{"compound": "MoMnAs", "space_group": "F-43m", "method": "DFT (PBEsol)", "V/N [Å³ per atom]": 14.5}
{"compound": "V3S2Te4", "space_group": "#156", "method": "r²SCAN+rVV10", "remark": "doubtful", "V/N [Å³ per atom]": 23.7}
{"compound": "K4NiPdS4", "space_group": "C2/m", "system": "-2.4% biaxial strain in the (001) plane", "method": "r2SCAN meta-GGA", "V/N [Å³ per atom]": 22.7}
{"compound": "Mo2Ta2CN3", "space_group": "#156", "system": "under uniaxial strain of +1% in the [0001] direction", "method": "PET-MAD-S 1.6 (machine-learned potential)", "V/N [Å³ per atom]": 10.7}
{"compound": "Pt3Fe8Ni", "space_group": "#10", "method": "HSE06 hybrid DFT", "V/N [Å³ per atom]": 13.5}
{"compound": "Sn3Nb2Te10", "space_group": "#164", "method": "rev-vdW-DF2", "V/N [Å³ per atom]": 30.0}
{"compound": "CdSr2SeO6", "space_group": "#225", "method": "SCAN", "V/N [Å³ per atom]": 12.8}
{"compound": "CuMo2Al3", "space_group": "#123", "system": "+2% biaxial strain parallel to (001)", "method": "PET-OMAD-S (machine-learned potential)", "V/N [Å³ per atom]": 15.0}
{"compound": "MgK2Cl2I2", "space_group": "#139", "system": "at 0.5 GPa", "method": "HSE06 hybrid DFT", "V/N [Å³ per atom]": 31.7}
{"compound": "SnAg3", "space_group": "#225", "method": "WC", "V/N [Å³ per atom]": 18.5, "experiment": "SnAg3 (Pmmn): volume 18.49 Å³/atom (diffraction)"}
{"compound": "Cu2Au2O3", "space_group": "#141", "method": "DFT (PBEsol)", "remark": "doubtful", "V/N [Å³ per atom]": 13.1}
{"compound": "NaYIn2Br6", "space_group": "R3", "method": "DFT (PBEsol)", "V/N [Å³ per atom]": 33.4}
{"compound": "Ga5In2P5Sb2", "space_group": "#160", "system": "at 0.5 GPa", "method": "SG4", "V/N [Å³ per atom]": 23.6}
{"compound": "α-carbon tetrafluoride", "space_group": "#15", "method": "DFT-LDA", "V/N [Å³ per atom]": 9.8, "experiment": "volume 13.32 Å³/atom (diffraction)"}
{"compound": "C18Cl12", "space_group": "#15", "method": "PET-MAD-S 1.6+D3(BJ) (machine-learned potential)", "V/N [Å³ per atom]": 18.6}
{"compound": "SrMg2Zn2", "space_group": "I4/mmm", "method": "HISS", "V/N [Å³ per atom]": 24.8}
{"compound": "CaAuSb", "space_group": "P63mc", "system": "+0.8% biaxial strain in the (10-10) plane", "method": "PET-OMat-S (machine-learned potential)", "V/N [Å³ per atom]": 25.7, "experiment": "unstrained CaAuSb (P63/mmc): volume 23.85 Å³/atom (diffraction)"}
{"compound": "EuGe2-type barium disilicide", "method": "WC", "V/N [Å³ per atom]": 24.9, "experiment": "volume 25.20 Å³/atom (diffraction)"}
{"compound": "Sc4CAs2", "space_group": "#139", "method": "PET-OMat-S (machine-learned potential)", "V/N [Å³ per atom]": 18.8}
{"compound": "WCuRbO4", "space_group": "#82", "system": "+3% biaxial strain parallel to (001)", "method": "r2SCAN meta-GGA", "V/N [Å³ per atom]": 19.5}
{"compound": "TlVF8", "space_group": "Amm2", "system": "-1% uniaxial strain along [001]", "method": "CHGNet 0.3.0+D3(BJ) (machine-learned potential)", "V/N [Å³ per atom]": 13.8}
{"compound": "ZnRh2Se4", "space_group": "C2/m", "method": "DFT (PBEsol)", "V/N [Å³ per atom]": 18.9}
{"compound": "Pu4BiPb3", "space_group": "Pm-3m", "method": "DFT (PBEsol)", "remark": "not the ground state", "V/N [Å³ per atom]": 31.2}
{"compound": "ZnGa6Al", "space_group": "P4/mmm", "system": "at 10 GPa", "method": "PET-OMat-S (machine-learned potential)", "V/N [Å³ per atom]": 15.7}